First-principles data

When Al8SiO14 in Pmc21 is calculated with harmonic phonons in HSE06 (as a correction to r2SCAN's), the average phonon frequency (HSE06) is 505 cm⁻¹, the vibrational zero-point energy (ZPE) with the HSE06 hybrid functional is 93.9 meV/atom, the lowest phonon frequency at cell-doubling wavevectors (HSE06, negative if imaginary) is 32 cm⁻¹, the highest HSE06 phonon frequency is 1091 cm⁻¹, the per-axis RMS thermal displacement of O atoms at 0 K from HSE06 is 0.0521 Å and the average O force constant calculated with the HSE06 hybrid functional is 323 N/m.

We ran r2SCAN+rVV10 on the (11-1) surface of PdS2Cl6 in P-1 and found that its surface energy per unit area is 0.21 J/m2.

Measurements on Cu2ZnGeTe4 (I-42m) find a thermal conductivity of 3.8 W/(m K) (295 K, less the electrons' part, room-temperature lattice conductivity). We ran r2SCAN+rVV10 on stannite-type Cu₂ZnGeTe₄ (temperature: 300) (remark: without scattering by electrons) and found that its highest principal lattice thermal conductivity (LTC) at 300 K from an r2SCAN phonon BTE calculation is 11.31 W/mK, its isotope-pure κ_ph at T = 300 K, averaged over directions (BTE, r2SCAN) is 11.07 W/mK, its aa component of the lattice thermal conductivity tensor at 300 K (BTE with r2SCAN force constants) is 11.31 W/mK, its κ_L along b at 300 K (r2SCAN, phonon BTE) is 11.31 W/mK and its lattice contribution to the c-axis thermal conductivity at 300 K from Boltzmann transport theory at the r2SCAN level is 9.75 W/mK.

When a (100)-oriented defect chalcopyrite CdIn₂Se₄ surface in I4̄, tetragonal is calculated with r2SCAN+rVV10, the ionization potential (IP) is 6.13 eV.

When Ba₂LaCu₂TaO₈ in P4/mmm, tetragonal is calculated with DFT (r2SCAN), the bulk modulus K is 140 GPa.

We ran an independent-particle absorption spectrum with spin-orbit coupling (r2SCAN, with HSE06's shift) on Pb2OF2 in P42/nmc (gap: HSE06, wavelength: 589, thickness: 500) and found that its calculated absorption onset relative to the band gap with spin–orbit coupling is 0.20 eV, its real part of the complex refractive index at 589 nm including spin-orbit effects is 2.10 and its SOC-included refractive-index anisotropy Δn at 589 nm is 0.037.

When a (100)-oriented LaMg₃Ga₂ surface in C2/m, monoclinic is calculated with DFT (r2SCAN), the work function φ is 3.52 eV.

When NaTaS₅ in P2₁/c, monoclinic is calculated with r2SCANh, the calculated E_g (direct) is 2.29 eV, the calculated band gap in the presence of spin-orbit coupling is 2.24 eV, the crystallographic density D_x is 3.95 g/cc and the energy relative to competing phases is 5 meV/atom.